DFT results

r2SCAN meta-GGA run on MnRhSi (space group P-62m) finished: maximum atomic magnetic moment μ_max = 3.77 μB, volume magnetization μ0M = 1.12 T, absolute DOS spin polarization at EF = 21 %, energetic preference for ferromagnetism over the lowest-lying alternative ordering = 110.2 meV per magnetic atom
r2SCAN meta-GGA run on Mn2Be (space group I4/mcm) finished: maximum atomic magnetic moment μ_max = 3.24 μB, volume magnetization μ0M = 0.00 T, absolute DOS spin polarization at EF = 0.0 %, energetic preference for ferromagnetism over the lowest-lying alternative ordering = -201 meV per magnetic atom
r²SCAN+U run on Li5Fe3O8 (space group R-3m) finished: maximum atomic magnetic moment μ_max = 3.95 μB, volume magnetization μ0M = 0.25 T, absolute DOS spin polarization at EF = 0.0 %, energetic preference for ferromagnetism over the lowest-lying alternative ordering = -10 meV per magnetic atom
r²SCAN+U run on LiMnCrF6 (space group P42nm) finished: maximum atomic magnetic moment μ_max = 4.24 μB, volume magnetization μ0M = 0.00 T, energetic preference for ferromagnetism over the lowest-lying alternative ordering = -1 meV per magnetic atom; vs measured: LiMnCrF6 (phase not stated): saturation moment per atom = 0.456 μB (4.2 K)
r2SCAN meta-GGA run on Ca2NpF8 (space group I4/mmm) (remark: the magnetic order is undecided) finished: maximum atomic magnetic moment μ_max = 2.64 μB, volume magnetization μ0M = 0.21 T, energetic preference for ferromagnetism over the lowest-lying alternative ordering = 0.0 meV per magnetic atom
r2SCAN meta-GGA run on Sc2FeOs3 (space group P63/mmc) finished: maximum atomic magnetic moment μ_max = 2.69 μB, volume magnetization μ0M = 0.26 T, absolute DOS spin polarization at EF = 33 %, energetic preference for ferromagnetism over the lowest-lying alternative ordering = 21 meV per magnetic atom
r2SCAN meta-GGA run on V2(BO3)(CO3) (space group P2/c) finished: maximum atomic magnetic moment μ_max = 2.05 μB, volume magnetization μ0M = 0.63 T, absolute DOS spin polarization at EF = 100 %, energetic preference for ferromagnetism over the lowest-lying alternative ordering = 3 meV per magnetic atom
r²SCAN+rVV10 run on Ba2IrO5 (space group P4/mmm) finished: maximum atomic magnetic moment μ_max = 1.00 μB, volume magnetization μ0M = 0.00 T, energetic preference for ferromagnetism over the lowest-lying alternative ordering = -69 meV per magnetic atom
r²SCAN+U run on TlCr2F5 (space group Immm) finished: maximum atomic magnetic moment μ_max = 3.00 μB, volume magnetization μ0M = 0.00 T, energetic preference for ferromagnetism over the lowest-lying alternative ordering = -52 meV per magnetic atom
r²SCAN+U run on NiFeF6 (space group P21/c) finished: maximum atomic magnetic moment μ_max = 3.98 μB, volume magnetization μ0M = 0.00 T, energetic preference for ferromagnetism over the lowest-lying alternative ordering = -34 meV per magnetic atom
r2SCAN meta-GGA run on CoMn5N4 (space group P4/mmm) finished: maximum atomic magnetic moment μ_max = 3.39 μB, volume magnetization μ0M = 0.22 T, absolute DOS spin polarization at EF = 5 %, energetic preference for ferromagnetism over the lowest-lying alternative ordering = -152 meV per magnetic atom
r2SCAN meta-GGA run on MnHgSn (space group P4/nmm) (remark: the magnetic order is undecided) finished: maximum atomic magnetic moment μ_max = 4.08 μB, volume magnetization μ0M = 0.00 T, absolute DOS spin polarization at EF = 0.0 %, energetic preference for ferromagnetism over the lowest-lying alternative ordering = -2 meV per magnetic atom
r²SCAN+U+rVV10 run on FeCrBr4 (space group Pc) finished: maximum atomic magnetic moment μ_max = 3.61 μB, volume magnetization μ0M = 0.00 T, energetic preference for ferromagnetism over the lowest-lying alternative ordering = -6.2 meV per magnetic atom
r²SCAN+rVV10 run on CuFe3O5 (space group C2/m) finished: maximum atomic magnetic moment μ_max = 3.85 μB, volume magnetization μ0M = 0.00 T, energetic preference for ferromagnetism over the lowest-lying alternative ordering = -272 meV per magnetic atom
r2SCAN meta-GGA run on ScFeRu2 (space group Fm-3m) finished: maximum atomic magnetic moment μ_max = 3.33 μB, volume magnetization μ0M = 0.00 T, absolute DOS spin polarization at EF = 0.0 %, energetic preference for ferromagnetism over the lowest-lying alternative ordering = -25.9 meV per magnetic atom
GGA-PBE run on Na3Cr2O4F (space group R3m) finished: maximum atomic magnetic moment μ_max = 2.37 μB, volume magnetization μ0M = 0.00 T, energetic preference for ferromagnetism over the lowest-lying alternative ordering = -39 meV per magnetic atom
r2SCAN meta-GGA run on Th4Mn6Ge4C3 (space group C2/m) finished: maximum atomic magnetic moment μ_max = 2.89 μB, volume magnetization μ0M = 0.00 T, absolute DOS spin polarization at EF = 0.0 %, energetic preference for ferromagnetism over the lowest-lying alternative ordering = -227 meV per magnetic atom
r²SCAN+U run on CoFeCl6 (space group R3) finished: maximum atomic magnetic moment μ_max = 4.05 μB, volume magnetization μ0M = 0.00 T, energetic preference for ferromagnetism over the lowest-lying alternative ordering = -3 meV per magnetic atom
BEEF-vdW run on spinel MnO2 finished: maximum atomic magnetic moment μ_max = 2.47 μB, volume magnetization μ0M = 0.00 T, energetic preference for ferromagnetism over the lowest-lying alternative ordering = -17 meV per magnetic atom; vs measured: MnO2 (P42/mnm): ordered moment = 2.34 μB (for Mn)
r²SCAN+rVV10 run on RbEuBr3 (space group Pnma) (remark: the magnetic order is undecided) finished: maximum atomic magnetic moment μ_max = 6.89 μB, volume magnetization μ0M = 0.44 T, energetic preference for ferromagnetism over the lowest-lying alternative ordering = 0.0 meV per magnetic atom
r2SCAN meta-GGA run on CaMgCo2Ni2 (space group Imm2) finished: maximum atomic magnetic moment μ_max = 1.84 μB, volume magnetization μ0M = 0.53 T, absolute DOS spin polarization at EF = 52 %, energetic preference for ferromagnetism over the lowest-lying alternative ordering = 60.4 meV per magnetic atom
r2SCAN meta-GGA run on KCrO2 (space group Fd-3m) finished: maximum atomic magnetic moment μ_max = 2.54 μB, volume magnetization μ0M = 0.74 T, energetic preference for ferromagnetism over the lowest-lying alternative ordering = 5 meV per magnetic atom
r²SCAN+U run on CoScAlO4 (space group Imma) finished: maximum atomic magnetic moment μ_max = 2.52 μB, volume magnetization μ0M = 0.00 T, energetic preference for ferromagnetism over the lowest-lying alternative ordering = -6 meV per magnetic atom
r²SCAN+U run on Cs3NiO2(O2)2 (space group C2/c) (remark: the magnetic order is undecided) finished: maximum atomic magnetic moment μ_max = 0.77 μB, volume magnetization μ0M = 0.15 T, energetic preference for ferromagnetism over the lowest-lying alternative ordering = 1 meV per magnetic atom